DFT results

ZnTiN2 [I-42d], +3% biaxial strain in the (001) plane
functional: PET-OMat-S (machine-learned potential)
volume: 12.5 Å³ per atom

SrZnO2 [#62]
functional: PBEsol+D3(BJ)
remark: doubtful: this method may have relaxed the cell to another structure than the given one
formation energy: -2.45 eV per atom

Sc6GaN7 [R-3]
functional: r²SCAN
lowest optical phonon at the zone centre (negative if imaginary): 127.3 cm⁻¹
mean lattice thermal conductivity at 300 K: 6.594 W/(m K)
lattice thermal conductivity across the c axis at 300 K: 6.463 W/(m K)
lattice thermal conductivity along the c axis at 300 K: 6.858 W/(m K)
mean lattice thermal conductivity at 300 K with a single isotope of each element: 6.601 W/(m K)

Zr3SnH [Pm-3m]
functional: optB88-vdW
density of states within about 0.2 eV of the Fermi level: 1.144 states/eV per atom

Nb6IrPt [#200]
functional: SCAN+rVV10
density of states within about 0.4 eV of the Fermi level: 0.811 states/eV per atom
energy of mixing from Nb3Pt and Nb3Ir in the Pm-3n structure: -2.762 meV/atom

CsWBr6 [#166], (0001) plane strained biaxially by +1.5%
functional: mBEEF
volume: 37.8 Å³ per atom

POF [#1]
functional: HSE06+D3(BJ)
calculated band gap: 5.72 eV

PbSiO4 [P-421m], on the lattice of SnSiO4
functional: evGW@r2SCAN
calculated smallest direct gap: 2.707 eV

SnSi2 [#119], (001) plane strained biaxially by -1%
functional: PBEsol
volume: 24.1 Å³ per atom

Mg2HgZn5Se8 [P3m1]
functional: PBEsol
remark: without LO-TO splitting
highest zone-center phonon: 331 cm⁻¹

MgLa2O4 [#74], with the lattice vectors of MgY2O4
functional: r²SCAN
mean distance to the nearest neighbour: 2.105 Å
mean distance from the La site to its first shell of neighbours: 2.262 Å

In2PbBr2I2 [#12], (100) plane strained biaxially by +1.6%
functional: M05
calculated smallest direct gap: 3.126 eV

zincblende AlP [#216], (110) plane strained biaxially by -1%
functional: HSE06+BSE
refractive index at 589 nm with excitons: 3.103
expt.: unstrained AlP (zincblende, F-43m): refractive index 3 (298 K)

Ti3Co2PtGe3 [#155]
functional: r²SCAN
density: 8.714 g/cm³
mean distance to the nearest neighbour: 2.476 Å
lattice constant a: 7.143 Å
lattice constant c: 8.727 Å
mean distance from Pt to its 3 nearest neighbours: 2.458 Å
mean distance from Co to its 3 nearest neighbours: 2.344 Å

TiZr3Nb2N6 [P-6m2]
functional: HSE06
remark: without LO-TO splitting
highest zone-center phonon: 682 cm⁻¹

TaReS3Te [#156]
functional: r2SCAN+D3(BJ)
remark: doubtful
bulk modulus: 50 GPa

ordered NaBeAs0.75P0.25 [#107]
functional: LDA (VWN)
calculated band gap: 1.31 eV

ordered Mo0.25W0.75O3 [#6], (001) plane strained biaxially by +0.8%
functional: rev-vdW-DF2
calculated band gap: 1.13 eV

Sn4Se2STe [Cmmm]
functional: LDA
formation energy: -0.41 eV per atom

CuTlSe2 [#122]
functional: LDA
formation energy: -0.14 eV per atom
expt.: formation enthalpy -98 kJ/mol (at 298 K, by electromotive force measurements)

ordered In0.25Ga0.75As0.25Sb0.75 [#160], (0001) plane strained biaxially by -3%
functional: r²SCAN
remark: without LO-TO splitting
highest zone-center phonon: 254 cm⁻¹

Zn3Al [C2/m], +2% biaxial strain in the (010) plane
functional: HISS
lowest optical phonon at the zone centre (negative if imaginary): 80.47 cm⁻¹

Ag2HgSiS4 [#121]
functional: r²SCAN
lattice constant a: 5.567 Å
lattice constant c: 11.57 Å
density: 5.303 g/cm³
mean distance to the nearest neighbour: 2.297 Å

ordered W0.8Mo0.2C [#187]
functional: PBEsol
density of states within about 0.2 eV of the Fermi level: 0.158 states/eV per atom
shear modulus (Hill average): 289.5 GPa
Young's modulus (Hill average): 700.3 GPa
elastic constant C11: 721.8 GPa
elastic constant C12: 237.2 GPa
elastic constant C13: 186.9 GPa